DFT results

crystal & symmetry & case & method & remark & highest Γ-point phonon frequency [cm^-1] & measured \\
\hline
BaGeF6 & Fm-3m & on the lattice of BaSnF6 & DFT-r2SCAN & without LO-TO splitting & 594 & - \\
GeSb2Te4 & R3m & +2.25% shear strain between [1-100] and [0001] & rVV10 & without LO-TO splitting & 171 & GeSb2Te4 (alloy, R-3m): highest zone-centre phonon = 172.5 cm⁻¹ (film, Raman scattering at 633 nm) \\
CaYIr$_{2}$Ga & Imm2 & - & DFT-HSE06 & without LO-TO splitting & 235 & - \\
Nb$_{2}$Ni & I4/mcm & +2.4% biaxial strain in the (100) plane, other dimensions held & DFT-r2SCAN & without LO-TO splitting & 282 & - \\
Cr$_{2}$Mn & Cmcm & - & CHGNet 0.3.0 (machine-learned potential) & without LO-TO splitting & 218 & - \\
rock-salt GaN & Fm-3m & - & PET-OMAD-S (machine-learned potential) & without LO-TO splitting & 263 & GaN (F-43m): highest zone-centre phonon = 552 cm⁻¹ \\
Ti4TaCo3 & P4/mmm & +1.6% uniaxial strain along [110], other dimensions held & EAM (force field) & without LO-TO splitting & 266 & - \\
YHBr$_{2}$ & P6$_{3}$/mmc & +2.4% biaxial strain in the (0001) plane, other dimensions held & PET-MAD-S 1.6+D3(BJ) (machine-learned potential) & without LO-TO splitting & 1034 & - \\